Computed values

We ran DFT (PBEsol) on a (111) slab of H2Sr (thickness ≈ 10 Å, Cl substituted for the outermost H) and found that its theoretical E_gap is 1.89 eV.

We ran LAK on the (110) surface plane of NaCl-type SeSn (d_slab = 10.5 Å) and found that its theoretical E_gap is 0.00 eV. In experiments on bulk SeSn (B29, Pnma), the band gap is 0.88 eV.

We ran DFT-LDA on the (11-20) surface plane of ordered In0.2Ga0.4Al0.4Sb [#160] (d_slab = 6.7 Å) (remark: doubtful: the gap is so narrow that the bands may be crossed or inverted) and found that its theoretical E_gap is 0.14 eV.

When the (001) surface of open-framework Si (Si24) [Cmcm] (19.1 Å film, hydrogen-capped) is calculated with AM05, the theoretical E_gap is 0.49 eV. In the lab, bulk Si (Cmcm) shows a band gap of 1.29 eV (powder, optical absorption edge).

When 3R-MoS2 is calculated with non-SCC DFTB+LJ (tight binding), the theoretical E_gap is 1.67 eV.

When zinc-blende CdS [#216] is calculated with DFT (PBE), the theoretical E_gap is 1.11 eV. In the lab, CdS (F-43m) shows a band gap of 2.5 eV (β, zincblende).

When ordered CuInS0.5Te0.5Se [#5] is calculated with r2SCAN meta-GGA (remark: doubtful: the gap is so narrow that the bands may be crossed or inverted), the theoretical E_gap is 0.13 eV.

We ran DFT (PBEsol) on the (100) surface plane of AuI3Rb [#12] (d_slab = 17.6 Å) and found that its theoretical E_gap is 0.46 eV. Experiment gives bulk AuI3Rb (distorted double perovskite, monoclinic, C2/m) a band gap of 1.11 eV (powder absorption spectroscopy).

When the (010) surface of HfZrMo2C4 [C2/m] (4.7 Å film) is calculated with DFT (PBE), the theoretical E_gap is 0.00 eV.

When a two-dimensional crystal of Br3Y [#12] (2L) is calculated with DFT-LDA, the theoretical E_gap is 3.59 eV.

We ran HSE06@PBE on PbSSeZn [#186] and found that its theoretical E_gap is 1.23 eV.

We ran PBE0@PBE on Ga2AlInO6 [R3] and found that its theoretical E_gap is 4.71 eV.